First-principles data

Crystal; Symmetry; Case; Functional; Remark; Result; measured
triple perovskite Nb2NiBa3O9; -; uniaxially strained by -0.75% along [11-20]; DFT-r2SCAN; -; net magnetic moment 0.13 μB/atom; unstrained Nb2NiBa3O9 (P-3m1): saturation moment per atom = 0.1467 μB (polycrystal, in a saturating field, 1.4 K, high-field DC magnetization)
triclinic PbSnCd2PAs3; P1; biaxially strained by +3% in the (001) plane; DFT-r2SCAN; -; volume 29.1 Å³/atom; -
orthorhombic Au2U; Cmmm; -; DFT-PBEsol; -; longest distance from Au to its first shell of neighbours 3.136 Å; -
orthorhombic Ti2HfGeO8; Cmmm; -; MS2; doubtful: it includes the strain energy of another functional's geometry; formation energy -2.95 eV/atom; -
orthorhombic AlPt5NiRu; Pmm2; -; DFT (LDA); -; density of states within about 0.2 eV of the Fermi level 1.338 states/eV per atom; -
tetragonal Y2SiCrO8; I-4; at p = 6 GPa; DFT-r2SCAN; -; "lattice constant a 4.903 Å; lattice constant c 10.97 Å; density 4.861 g/cm³; mean distance to the nearest neighbour 1.764 Å; shortest distance from Si to its first shell of neighbours 1.647 Å; longest distance from Si to its first shell of neighbours 1.647 Å"; -
tetragonal CdZnK6H10; I-42m; biaxially strained by -1% in the (001) plane; DFT-PBEsol; -; mean electron effective mass 0.58 m_e; -
CrPt7; I4/mmm; -; DFT-PBEsol; -; "density of states within about 0.2 eV of the Fermi level 1.332 states/eV per atom; spin polarisation near the Fermi level 35.45 %; largest spin moment on one atom 2.409 μB"; -
orthorhombic Mg2PbSe2Te; Immm; uniaxially strained by +1.5% along [001]; DFT-HSE06; -; calculated band gap 1.02 eV; -
rhombohedral BiScPb2O6; R-3; +1.5% uniaxial deformation along [0001], cell otherwise fixed; DFT-r2SCAN; doubtful; hole mass (harmonic mean over directions) 1.622 m_e; -
monoclinic C10H8N6; P21/c; shear strain of +1.12% between the [100] and [010] directions; PET-MAD-S 1.6+D3(BJ) (machine-learned potential); -; "energy relative to the unstrained cell 0.028 meV/atom; shear stress 0.086 GPa"; -
ScCo2TaO6; R3; -; DFT-PBEsol; doubtful: the cells may be in different spin or electronic states, so their differences needn't come from the stated change; "elastic constant C44 78.46 GPa; largest spin moment on one atom 2.059 μB"; -